First-principles data

Calculations on HgTeSe2 (C2/m) with HSE06 hybrid DFT yield a theoretical smallest valence-to-conduction band separation at the same k-point of 1.16 eV.
Calculations on SrAgTeF (P4/nmm, No. 129) with HSE06 hybrid DFT yield a theoretical smallest valence-to-conduction band separation at the same k-point of 2.22 eV.
Calculations on beta-lutetium disilicate with r²SCANh yield a theoretical smallest valence-to-conduction band separation at the same k-point of 6.24 eV, a density of 6.26 g cm⁻³ and a ΔE vs. competing phases of -22 meV atom⁻¹. In the lab, Lu2Si2O7 (C2/m) shows an optical gap of 7.15 eV (10 K, exciton peak in synchrotron VUV luminescence excitation) and a density of 6.23 g/cm³ (thortveitite type, monoclinic).
With HSE06 hybrid DFT, we obtain for ordered Cd0.25Zn0.75S (P-43m, No. 215) a theoretical smallest valence-to-conduction band separation at the same k-point of 2.99 eV. In the lab, Cd0.25Zn0.75S (alloy, P63mc) shows a band gap of 3.2 eV (film, optical absorption).
With HSE06 hybrid DFT, we obtain for grumiplucite (Bi2HgS4) (C2/m, No. 12) a theoretical smallest valence-to-conduction band separation at the same k-point of 1.70 eV. When it is measured, the band gap is 1.41 eV (powder, diffuse reflectance).
With HSE06 hybrid DFT, we obtain for Ag2TiO3 (silver metatitanate) (C2/c, No. 15) a theoretical smallest valence-to-conduction band separation at the same k-point of 2.70 eV.
With HSE06+D3, we obtain for LaV3O9 (P21/m) a theoretical smallest valence-to-conduction band separation at the same k-point of 4.35 eV, a density of 4.34 g cm⁻³ and a ΔE vs. competing phases of 13 meV atom⁻¹.
Calculations on Al2TeSe2 (I41md, No. 109) with HSE06 hybrid DFT yield a theoretical smallest valence-to-conduction band separation at the same k-point of 3.40 eV.
With HSE06+D3, we obtain for BeSnSb2 (I-42d, No. 122) a theoretical smallest valence-to-conduction band separation at the same k-point of 0.70 eV, a bandgap calculated with spin–orbit coupling (SOC) of 0.24 eV, a density of 5.81 g cm⁻³ and a ΔE vs. competing phases of 18 meV atom⁻¹.
Calculations on ordered GaSb0.5P0.5 (R3m, No. 160) with HSE06 hybrid DFT yield a theoretical smallest valence-to-conduction band separation at the same k-point of 0.12 eV.
With HSE06 hybrid DFT, we obtain for kesterite-type copper magnesium tin selenide a theoretical smallest valence-to-conduction band separation at the same k-point of 0.97 eV and a bandgap calculated with spin–orbit coupling (SOC) of 0.89 eV.
Calculations on double perovskite strontium aluminum tantalate with HSE06 hybrid DFT yield a theoretical smallest valence-to-conduction band separation at the same k-point of 5.28 eV, a bandgap calculated with spin–orbit coupling (SOC) of 5.18 eV, a density of 6.76 g cm⁻³ and a ΔE vs. competing phases of -38 meV atom⁻¹.